Computed values

Sc8Al3InSe4 [R-3m] by r2SCAN → volume 21.5 Å³/atom
AuCu3 [I4/mmm, no. 139] by PBEsol → volume 12.8 Å³/atom; vs experimental value: AuCu3 (Pm-3m): volume = 13.08 Å³/atom (diffraction)
Y3CoTe [P21/m, no. 11] by PET-OMat-S (machine-learned potential) → volume 25.9 Å³/atom
thallous triiodide (TlI3) [Pnma, no. 62] by PBEsol → volume 38.3 Å³/atom
HfGe [Fm-3m] by r2SCAN → volume 19.8 Å³/atom
MgCdGa7 [Imm2, no. 44] by r2SCAN → volume 18.4 Å³/atom
La3Rh2NiSn3 [P-62m] by r2SCAN → volume 22.6 Å³/atom
Cu3VSSe3 [R3m, no. 160] by HSE06 → volume 22.1 Å³/atom
Co2NiCu [P3m1, no. 156] by EAM (force field) → volume 11.3 Å³/atom
Y2NiN2 [I4/mmm, no. 139] by r2SCAN → volume 14.3 Å³/atom
FrLiPo [P4/nmm, no. 129] by PET-MAD-S 1.6 (machine-learned potential) → volume 39.3 Å³/atom
LaLu2AlO6 [Pmn21, no. 31] by PBEsol → volume 13.0 Å³/atom
Ni2InSn3 [Pn-3m, no. 224] by PBEsol → volume 19.5 Å³/atom
Pt6In8Si [R-3, no. 148] by MS-B86bl → volume 19.4 Å³/atom
Cs2SnBr2I2 [I4/mmm, no. 139] by HSE06 → volume 47.5 Å³/atom
Pd2Ni6N [Fm-3m, no. 225] by SevenNet-l3i5 (machine-learned potential) → volume 11.1 Å³/atom